Calculated properties

1. SnCd₂F₆ [I4/mmm, no. 139], (100) slab, 5.9-Å-thick slab: HSE06@PBE calculated minimum direct energy gap 3.525 eV
2. In₂AlPAs₂ [Imm2, no. 44], (010) slab, 18.7-Å-thick slab: HSE06@PBE calculated minimum direct energy gap 1.526 eV
3. LiInAsCl [R3m], (11-20) surface, 8.4 Å film: revPBE calculated minimum direct energy gap 1.439 eV
4. Cd₂As₂O₇, thin (110)-oriented layer, roughly 11 angstroms thick: PBE0@PBE calculated minimum direct energy gap 4.786 eV
5. TiSiC₂ [P3m1, no. 156], (112̄0) slab, 8.1-Å-thick slab: HSEsol calculated minimum direct energy gap 1.890 eV
6. Hg₂ZnTe₃ [Imm2, no. 44], (010) slab, 6.7-Å-thick slab: HSE06 calculated minimum direct energy gap 1.740 eV
7. layered LiMoO₂ [R3̄m, no. 166], (112̄0) slab, 5.5-Å-thick slab: PBE (remark: doubtful: the gap is so narrow that the bands may be crossed or inverted) calculated minimum direct energy gap 0.158 eV
8. Al₃As₂Sb [Imm2, no. 44], (100) slab, 10.3-Å-thick slab: HSE06 calculated minimum direct energy gap 1.482 eV
9. InS [P6̄m2, no. 187]: HSE06+D3(BJ) calculated minimum direct energy gap 1.626 eV [observed: InS (orthorhombic, Pnnm): smallest direct gap 2.58 eV (single crystal, 10 K, optical absorption)]
10. Ge2STe [Cm], (010) surface, 8.1 Å film: PBE calculated minimum direct energy gap 1.125 eV
11. GeSb₂S₂Te₂ [R3m, no. 160], freestanding sheet, 1-layer: HSEsol (remark: doubtful: the step to a band edge, which was taken from another method's bands, may not hold here) calculated minimum direct energy gap 0.418 eV
12. KMgSb [P6₃mc, no. 186], (101̄0) slab, 4.2-Å-thick slab: PBE0@PBE calculated minimum direct energy gap 2.808 eV